B1WC predicts that ScNbO₄ (space group Cmmm, #65) has a calculated E_gap of 3.52 eV. As measured, ScNbO4 (monoclinic wolframite-type, P2/c) has a band gap of 4.8 eV (powder, UV-vis diffuse reflectance).